Computed values

We ran SevenNet-0 (machine-learned potential) on LiLa2NbO6 (space group P21/c) and found that its GH is 45.11 GPa, its modulus of elasticity (Hill average) is 116.8 GPa, its Poisson's ratio (Hill) is 0.295, its longitudinal sound speed in the polycrystalline material is 5.123 km/s, its polycrystalline shear wave velocity is 2.764 km/s and its elastic Debye temperature θD is 387.5 K.

We ran PET-OMAD-S+D3(BJ) (machine-learned potential) on La2GeBr2 (space group P-3m1) (remark: doubtful: it relaxed to a cell whose proportions differ from the given one's by over 8%) and found that its GH is 13.58 GPa, its modulus of elasticity (Hill average) is 35.76 GPa, its C11 is 64.07 GPa, its C12 is 36.51 GPa, its C13 is 31.02 GPa and its C33 is 26.98 GPa.

When CdMg5Se6 (space group P3m1) is calculated with DFT-HSE06, the calculated Eg^dir is 2.719 eV, the GH is 17.46 GPa, the modulus of elasticity (Hill average) is 46.89 GPa, the C11 is 78.31 GPa, the C12 is 37.90 GPa and the C13 is 32.76 GPa.

When Pb2Rh (space group Fm-3m) is calculated with rSCAN, the volume is 24.2 Å³ per atom. In experiments on Pb2Rh (I4/mcm), the volume is 21.64 Å³/atom (diffraction).

When SnCaCs2O4 (space group P-1) (P2/m order) is calculated with DFT-HSE06, the calculated VBM–CBM gap is 3.61 eV.

We ran DFT-HSE06 on CuYGeS3 (space group P21/m) and found that its theoretical density is 4.187 g/cc, its mean distance to the closest neighbouring atom is 2.422 Å, its unit-cell parameter a is 4.055 Å, its b lattice parameter is 10.25 Å, its unit-cell parameter c is 6.429 Å and its angle β between the conventional lattice vectors a and c is 107.4 °.

When potassium tetrafluoromanganate(II) (K2MnF4) (space group I4/mmm) is calculated with DFT-r2SCAN, the C44 is 14.06 GPa, the maximum site-projected spin moment is 4.607 Bohr magnetons, the Poisson's ratio (Hill) is 0.319, the longitudinal sound speed in the polycrystalline material is 5.053 km/s, the polycrystalline shear wave velocity is 2.606 km/s and the elastic Debye temperature θD is 342.4 K. As measured, it has an ordered moment of 4.5 μB (tetragonal, for Mn, neutron diffraction).

We ran MACE-MPA-0 (machine-learned potential) on Al8Ni2PtIrW4 (space group Fmm2) (remark: doubtful: it relaxed to a cell whose proportions differ from the given one's by over 8%) and found that its min. optical phonon freq. at Γ (imag. as negative) is -53.78 cm-1.

We ran HISS on TiRhAgSn (space group F-43m) and found that its volume is 16.4 Å³ per atom.

When Hf2NbVO8F2 (space group Cm) is calculated with TASK, the calculated Eg^dir is 3.928 eV.

When Ir5Ta4Sb5 (space group I-4) is calculated with mBJ, the CBM effective mass is 0.58 m₀.

When PbZnCu4 (space group P-1) is calculated with SOGGA11 (remark: doubtful: it includes the strain energy of another functional's geometry), the formation energy per atom is 0.11 eV atom⁻¹.